DFT results

According to r²SCAN, a (110)-oriented MgBeTe2 surface (space group Pna2_1, no. 33) has an E_vac − E_VBM of 6.01 eV.
At the r²SCAN level, Ta4GeSi7 (space group P3212) shows a cell volume per atom of 14.6 A^3/atom.
According to HSE06 with spin-orbit coupling, Mg2InSbSe2 (space group Imm2, no. 44) (donors: 5, acceptors: 5, bias: 0.3) has a computed excess of the smallest direct bandgap over the fundamental bandgap of 0.02 eV and an n-side electron DOS mass of 0.18 m₀.
According to r²SCAN, Li2Rh (space group P6/mmm, no. 191) has a ΔEf of -0.13 eV per atom.
According to rev-vdW-DF2, Sb2Te7 (space group C2/m, no. 12) (NSP calculation) has a ΔEf of -0.01 eV per atom.
According to r²SCAN, MgV2Co3Sb3 (space group Imm2, no. 44) has a computed smallest valence-to-conduction band separation at the same k-point of 0.97 eV.
At the r2SCAN, averaged at 300 K, over all directions level, NH4AlGeO4 (space group Pna21) shows an average effective mass of holes of 6.56 m₀.
According to PBEsol, Mo3Si4 (space group I4/mmm, no. 139) has a B0 of 229 GPa.
At the r²SCAN level, the (100) surface of ZrNb3 (space group Fm-3m) shows a surface energy σ of 2.03 J m-2.
At the r²SCAN level, marcasite-type RuSb2 (space group Pnnm, no. 58) shows a cell volume per atom of 21.5 A^3/atom. In the lab, it shows a volume of 21.05 Å³/atom (diffraction).
According to r2SCAN+rVV10, B1 LaTe has a B0 of 61 GPa. Experiment gives it a bulk modulus of 60.6 GPa.
According to G0W0@r2SCAN, AgAuZn2 (space group P4/mmm, no. 123) has a G0W0 electron lifetime at 2 eV of 19.8 fs, an electron λ_inel (2 eV, G₀W₀) of 24.8 nm, an electron λ_inel (5 eV, G₀W₀) of 5.6 nm, a G0W0 quasiparticle lifetime of holes 2 eV below the Fermi level of 13.1 fs and a hole IMFP at 2 eV (G0W0) of 14.0 nm.
At the r²SCAN level, Mg3Rh4Al (space group R-3m) shows a crystallographic density Dx of 7.44 g cm⁻³, an energy relative to competing phases of -1 meV/atom, a cohesive energy per atom of 4.49 eV per atom and a density of states at the Fermi energy of 0.39 per eV per atom.
At the r²SCAN level, InNb6N3 (space group P6_3/mmc, no. 194) shows a crystallographic density Dx of 8.25 g cm⁻³, an energy relative to competing phases of 121 meV/atom, a cohesive energy per atom of 6.36 eV per atom and a density of states at the Fermi energy of 0.51 per eV per atom.
According to rev-vdW-DF2, TiSnS4 (space group P2/m) has a magnetization M of 0.00 μ_B/atom.
At the r2SCAN, of the electrons alone, at long wavelengths level, Pr2HfAs2F4 (space group P-3m1, no. 164) shows an optical anisotropy Δn of 1.186 and an index of refraction of 3.145.
According to r2SCAN+U, a (001)-oriented LiNiAsO4 surface (space group P2/c, no. 13) has a surface energy σ of 0.63 J m-2.
At the HSE06 level, ZnSn3O4 (space group Fm-3m) shows a computed electronic band gap of 1.15 eV.
According to Boltzmann equation in the hybrid HSE06, HfSnO4 (space group Pmmm) has a κC/(κP + κC) at 300 K (phonon BTE, HSE06) of 1.29 %, a max-to-min anisotropy ratio of the phonon thermal conductivity at 300 K from HSE06 BTE calculations of 1.85, a κL along the lowest-κL direction (HSE06, 300 K) of 21.2 W/(m·K), an average phonon broadening relative to mode frequency at 300 K from the BTE with the HSE06 hybrid functional of 1.06 % and an orientationally averaged κph at T = 300 K from the BTE with HSE06 force constants of 28.18 W/(m·K).
According to HSEsol, Be6Al4Si8C11N4 (space group P3m1, no. 156) has a computed smallest valence-to-conduction band separation at the same k-point of 3.64 eV, a crystallographic density Dx of 3.13 g cm⁻³ and an energy relative to competing phases of 38 meV/atom.
At the r²SCAN level, TlHf2V3O12 (space group R-3c, no. 167) shows a cell volume per atom of 16.9 A^3/atom.
According to r2SCAN+rVV10, Bi2Se3 (space group Fddd, no. 70) has a computed electronic band gap of 0.78 eV. When Bi2Se3 (tetradymite, R-3m) is measured, the band gap is 0.27 eV (298 K).
According to PBEsol, with the gap widened to HSE06's, N2S4O2 (space group P-1, no. 2) has an ε∞ (scissor-corrected to the HSE06 gap) of 3.5 and a static relative permittivity εr with the bandgap opened to match HSE06 of 4.5.
At the r2SCAN's bands fitted to HSE06's (with spin-orbit coupling) level, RbTlCu2O2 (space group P-4m2, no. 115) (temperature: 300, bands: hse06, carriers: holes, doping: 19) shows a band gap used in the calculation (HSE06 with spin-orbit coupling) of 2.02 eV.